HSE06@PBE gives Al$_4$TeSe$_2$S [P3m1] (+1.6% [1$\bar{1}$00] uniaxial strain) a theoretical E$_g$ (direct) of 1.859 eV.

CHGNet 0.3.0 (machine-learned potential) gives C [Fd$\bar{3}$m] an average volume per atom of 5.7 Å3/atom. In the lab, C (Fd-3m) shows a volume of 5.67 Å³/atom (283 K, diffraction).

r²SCAN gives AlPt$_3$ [Pm$\bar{3}$m] a mean density of states in a window of roughly ±0.2 eV centred on E$_F$ of 0.652 states/eV per atom and a ⟨v$_F$⟩ of 3.988 10⁵ m/s.

MACE-MPA-0 (machine-learned potential) predicts that KLaRu$_2$Se$_6$ [P4/mmm] has an average volume per atom of 23.7 Å3/atom.

PBEsol predicts that Ca2ZnO3 [P-6m2] has a directionally averaged hole effective mass (harmonic mean) of 1.883 m₀.

WC gives GaAl$_2$Sb$_3$ [P3m1] a theoretical E$_g$ (direct) of 0.518 eV.

PBEsol predicts that PbZnO$_2$ [P4/nmm] has a lowest zone-center optical phonon frequency (negative if imaginary) of -123.5 cm-1.

SCAN predicts that a two-dimensional crystal of WAsBr (in-plane strain: +0.5%, biaxial) has a total energy per atom referenced to zero strain of 0.420 meV/atom and an average in-plane stress (tensile positive) of 0.633 N/m.